Within PBEsol, C11b MoGe$_2$ (-1.2% biaxial strain in the (100) plane) is found to have a mean atomic volume of 14.6 Å3/atom. Experiment gives unstrained MoGe2 (Pnma) a volume of 15.65 Å³/atom (diffraction).
Within PET-OMat-S (machine-learned potential), Cd$_6$S$_5$Te (R3) is found to have a mean atomic volume of 27.7 Å3/atom.
MgBeZn$_4$S$_6$ (Cm) (+2% uniaxial strain along [100]) was studied in PBEsol, where its mean atomic volume equals 19.0 Å3/atom.
ScRuAl$_5$ (P4/mmm) was studied in PBEsol, where its mean atomic volume equals 16.8 Å3/atom.
Within PBEsol, Fe4AuGeC2 (P-6m2) is found to have a mean atomic volume of 10.7 Å3/atom.
Within LDA, AgCuF$_6$ (R$\bar{3}$) (remark: doubtful: it relaxed to a cell whose proportions differ from the given one's by over 8%) is found to have a mean atomic volume of 11.5 Å3/atom.
Within r²SCAN+rVV10, SnHfMoS$_6$ (P3m1) is found to have a mean atomic volume of 21.0 Å3/atom.
LiLuCl$_4$ (I4$_1$/a) (+2.4% biaxial strain in the (100) plane) was studied in MACE-MPA-0 (machine-learned potential), where its mean atomic volume equals 23.2 Å3/atom.
Within PET-OMat-S (machine-learned potential), CsKWBr$_6$ (F$\bar{4}$3m) is found to have a mean atomic volume of 35.8 Å3/atom.
Within PBEsol, Ru$_4$Pd$_4$Ni (I4/mmm) (+1% uniaxial strain along [001]) is found to have a mean atomic volume of 13.7 Å3/atom.
Zr2YSe4 (P2/m) was studied in PBEsol, where its mean atomic volume equals 23.7 Å3/atom.
Ca$_4$HgSn$_2$ (R$\bar{3}$m) was studied in PET-OMat-S (machine-learned potential), where its mean atomic volume equals 31.8 Å3/atom.